When potassium substituting for lanthanum (9-fold site) in La2Pt2Ge3 [P21/m, no. 11] (1 out of 8) is calculated with r²SCAN, the N(E) within ~0.4 eV of EF is 0.377 states/eV per atom.
We ran MACE-MPA-0 (machine-learned potential) on Ba3Sr2In4 [P-3m1, no. 164] and found that its C44 is 10.98 GPa, its ν_VRH is 0.259, its polycrystalline longitudinal sound velocity is 2.666 km/s, its speed of sound (shear waves, polycrystal) is 1.519 km/s and its θD from elastic constants is 148.7 K.
We ran LDA on titanium substituting for bismuth in LaBiAl2O6 [Imm2, no. 44] (1 out of 4) (remark: doubtful: it includes the strain energy of another functional's geometry) and found that its substitution energy E_sub is -3.22 eV.
We ran r²SCAN on a neutral Ga-on-Fe antisite in YFe2Ga2C [P4/mmm] (24-atom cell, from the pure elements) (remark: doubtful: a missing or small moment may come from starting with too little spin, or none) and found that its formation energy E_f is 2.08 eV.
We ran r2SCAN+D3(BJ)-ATM on an isolated sheet of Zr3TaS8 [R-3m, no. 166] (thickness of 2 layers) and found that its theoretical Eg is 0.00 eV.
When a neutral antimony vacancy in In3SbSe2 [I4/mmm, no. 139] (simulation box of 30 atoms) is calculated with r2SCAN+SOC, the N(E) within ~0.4 eV of EF is 0.270 states/eV per atom.
We ran r2SCAN+D3(BJ) on the (110) surface of BaSr3S4 [P4/mmm] (9.1 Å film) and found that its surface energy per unit area is 0.52 J m⁻².
When a neutral La-on-Pd antisite in LaScPd2 [P4/mmm] (32-atom cell, from the pure elements) is calculated with r²SCAN, the formation energy E_f is 2.62 eV.
When CeNiAl4 [Cmcm, no. 63] is calculated with LDA, the theoretical Eg is 0.00 eV. In experiments on it, the band gap is 0 eV (a metal, no gap).
We ran r²SCAN on ScZr2Au6 [C2/m, no. 12] and found that its N(E) within ~0.4 eV of EF is 0.406 states/eV per atom.
We ran optPBE-vdW on the (1 1 0) facet of V3C [Cmcm, no. 63] (8.4 Å thin film) (remark: doubtful: it includes the strain energy of another functional's geometry) and found that its surface energy per unit area is 3.30 J m⁻².
We ran HSE06 on Ta3TiMo2Pt2 [I4mm, no. 107] and found that its formation enthalpy is -0.53 eV/atom.
We ran PBEsol on a neutral vanadium vacancy in NbVW [Imma, no. 74] (36-atom supercell, referenced to the pure elements) and found that its formation energy E_f is 3.38 eV.
When the neutral boron interstitial in Ta5NbMo6 [Immm, no. 71] (simulation box of 24 atoms) is calculated with HSE06, the N(E) within ~0.4 eV of EF is 0.540 states/eV per atom.
When zinc-blende BePo [F-43m] is calculated with PBEsol, the polycrystalline longitudinal sound velocity is 3.604 km/s, the speed of sound (shear waves, polycrystal) is 2.117 km/s and the θD from elastic constants is 240.1 K.
We ran SevenNet-0 (machine-learned potential) on SrAg5In [I-4m2, no. 119] and found that its lowest zone-centre optic mode frequency (negative when imaginary) is 52.72 cm-1.
We ran vdW-DF3-opt2 on copper substituting for zinc in LaPt4Zn [Cmmm, no. 65] (1 out of 6) (remark: doubtful: it includes the strain energy of another functional's geometry) and found that its substitution energy E_sub is 0.71 eV.
When the (110) surface of Nb3IrPt2 [P4/mmm] (7.9 Å film) is calculated with vdW-DF-C09, the WF is 4.22 eV.
We ran PBEsol on germanium substituting for platinum in L12-ordered CoPt3 (1 out of 24) and found that its unit-cell edge length a is 3.828 Å, its avg. dopant–NN distance (12 neighbors) is 2.697 Å and its relative variation of the volume per atom is -0.145 %.
We ran r²SCAN on nitrogen substituting for oxygen (2-fold site) in Ca3Ga2O6 [I4/mmm, no. 139] (8.33% N-doped) and found that its unit-cell edge length a is 3.776 Å, its lattice parameter c is 19.05 Å, its ⟨dNN⟩ at the dopant site is 1.904 Å and its relative variation of the volume per atom is 1.021 %.
When HfZr2S2Se4 [Cm, no. 8] is calculated with r2SCAN+D3(BJ), the formation enthalpy is -1.67 eV/atom.
When the (1 1 0) facet of TiPt2Cu [P4/mmm, no. 123] (9.1 Å thin film) is calculated with EAM (force field), the surface energy per unit area is 1.71 J m⁻².
We ran PBEsol on the (11-20) surface of MgCd4S3Se2 [R3m] (4.2 Å film) and found that its E_vac − E_VBM is 5.95 eV.
When zinc substituting for gallium in Y5Ru2Ga [Fmmm, no. 69] (1 out of 4) is calculated with PET-OMat-S (machine-learned potential), the substitution energy E_sub is 0.64 eV.
When the (0 1 0) facet of BaAg5Ga2 [Immm, no. 71] (3.8 Å thin film) is calculated with PBEsol, the N(E) within ~0.2 eV of EF is 0.417 states/eV per atom.
When germanium substituting for sulfur (site 4 of 6) in NbS3-I (1 out of 24) is calculated with optB88-vdW (remark: doubtful: it includes the strain energy of another functional's geometry), the substitution energy E_sub is 2.51 eV.
When the (11-20) facet of KNaPH [P3m1, no. 156] (12.4 Å thin film) is calculated with PBEsol, the E_vac − E_VBM is 2.89 eV.
When ordered In0.8Al0.2P0.8Sb0.2 [Cm, no. 8] is calculated with MACE-MPA-0 (machine-learned potential), the formation enthalpy is -0.22 eV/atom.
When MgScPd4Ga2 [R-3m, no. 166] is calculated with HSE03, the N(E) within ~0.4 eV of EF is 0.363 states/eV per atom.
When FePd8 [I4/mmm, no. 139] is calculated with r²SCAN, the unit-cell edge length a is 8.252 Å, the lattice parameter c is 3.882 Å, the ρ_calc is 11.40 g/cm³, the mean nearest-neighbour distance is 2.705 Å and the shortest nearest-neighbor distance is 2.690 Å.
When LaCu4Ga [F-43m] is calculated with r²SCAN, the unit-cell edge length a is 7.233 Å.
When the (100) surface of Cs2N3Br [P4/mbm] (12.5 Å film) is calculated with PBEsol, the conduction band minimum below the vacuum level is 1.11 eV.